Simulation summary

Within GFN1-xTB (tight binding), zinc-blende BeTe is found to have a cell volume per atom of 21 A^3/atom.

Within optB88-vdW, Cs2K2BeAs2 [R-3m] (remark: doubtful: it includes the strain energy of another functional's geometry) is found to have a formation energy from the elements of -0.5 eV/atom.

Within rMS-RPBEl, Ga2NAs [P3m1] is found to have a DOS within ~0.2 eV of EF of 0.139 states/eV per atom.

Within vdW-DF3-opt2, AuCu3-type YTl3 [Pm-3m] is found to have a cell volume per atom of 26 A^3/atom. When it is measured, the volume is 25.63 Å³/atom (diffraction).

Ca3PbF8 [Pm-3m] was studied in optPBE-vdW, where its bulk elastic modulus equals 77 GPa.

Within PET-OMAD-S (machine-learned potential), Hf3TiCN3 [Pm-3m] is found to have a bulk elastic modulus of 247 GPa.

Within HSE06 hybrid DFT, TaNb3C2P2 [P3m1] is found to have a cell volume per atom of 13 A^3/atom.

In2Ga2STeSe2 [Pm] was studied in r2SCAN+D3(BJ), where its mean bond length at the Se site for 3-fold coordination equals 2.560 Å and its mean bond length at the Te site for 3-fold coordination equals 2.738 Å.

Ni2Al [Cmc2_1] was studied in r2SCAN+rVV10, where its calculated electronic band gap equals 0.0 eV.

Within r2SCAN meta-GGA, Ti4InSnC2 [P-6m2] is found to have a formation energy from the elements of -0.8 eV/atom.

Within r2SCAN+SOC, CaMn2Bi2 [P-3m1] (remark: not the ground state) is found to have a DOS within ~0.2 eV of EF of 0.356 states/eV per atom, a maximum atom-resolved spin moment of 4.412 μ_B and a largest magnitude of the atomic orbital moment μL of 0.033 μ_B. Experimentally, it has an ordered moment of 3.85 μB (trigonal CaAl2Si2-type, for Mn, neutron diffraction).

Ba2SrS3 [P-3m1] was studied in r2SCAN meta-GGA, where its hole effective mass mh* harmonically averaged over directions equals 0.608 m_0.